Simulation summary

CaAg2Si2 in I4/mmm, +2.4% biaxial strain in the (100) plane, other dimensions held; vdW-DF-C09; electronic DOS in a window of about ±0.2 eV centered on the Fermi energy 0.292 states/eV per atom; strain energy E_s 14.00 meV per atom; mean in-plane stress σ_∥ (positive = tensile) 4.570 GPa
Ag3AuO6 in P1; PBEsol+D3(BJ); m_h* (harmonic average over directions) 2.794 m₀
VCu in P4/mmm, on the lattice of VRh; HSE06 hybrid DFT; electronic DOS in a window of about ±0.2 eV centered on the Fermi energy 0.698 states/eV per atom; average band velocity magnitude at E_F 5.308 10⁵ m/s
SnI4 in I-42m; N12-SX; theoretical energy band gap 2.5 eV; vs measured: SnI4 (Pa-3): optical gap = 2.6 eV (film, UV-vis absorption)
ZrW2TiC4 in C2/m, +2.4% biaxial strain in the (001) plane, other dimensions held; r2SCAN meta-GGA; electronic DOS in a window of about ±0.2 eV centered on the Fermi energy 0.332 states/eV per atom; strain energy E_s 28.06 meV per atom; mean in-plane stress σ_∥ (positive = tensile) 16.17 GPa
HfZrGa2 in C2, -4.5% biaxial strain in the (100) plane; r2SCAN meta-GGA; electronic DOS in a window of about ±0.4 eV centered on the Fermi energy 0.539 states/eV per atom; strain energy E_s 70.09 meV per atom; mean in-plane stress σ_∥ (positive = tensile) -13.51 GPa
Y3CuO6 in P-1; GGA-PBEsol; ΔE_f -2.9 eV/atom
V5CrFe4 in P4/mmm; GGA-PBEsol; V/N 11 A^3/atom
Au4SnGeSb2 in Imma, Imma order with 46% unlike pairs; PET-MAD-S 1.6 (machine-learned potential) (remark: doubtful: it relaxed to a cell whose proportions differ from the given one's by over 8%); relative energy E_rel (reference: P2/m ordering) 0.482 meV per atom
IrF4 in Fdd2; HSE06 hybrid DFT; theoretical energy band gap 1.8 eV
NpFe2Si2 in I4/mmm, +4.5% biaxial strain in the (001) plane; DFT-LDA; electronic DOS in a window of about ±0.2 eV centered on the Fermi energy 3.272 states/eV per atom; maximum site-projected spin moment 0.000 μ_B
Zn5S3Se2 in R3m, -2.25% uniaxial strain along [0001], other dimensions held; mBJ; theoretical energy band gap 3.1 eV